How well do first-principles methods describe TeO2 (P212121)?

Volume: calculated: HSEsol 15.26 Å³/atom; rev-vdW-DF2 15.01 Å³/atom; MACE-MPA-0 (machine-learned potential) 16.98 Å³/atom; r2SCAN+D4 15.36 Å³/atom; SevenNet-0 (machine-learned potential) 16.93 Å³/atom; PET-MAD-S 1.6 (machine-learned potential) 15.69 Å³/atom; r2SCAN+rVV10 15.14 Å³/atom; LDA 13.94 Å³/atom; SevenNet-l3i5 (machine-learned potential) 16.75 Å³/atom; r2SCAN 15.67 Å³/atom; PBEsol 14.93 Å³/atom | experiment: 15.23 Å³/atom (diffraction)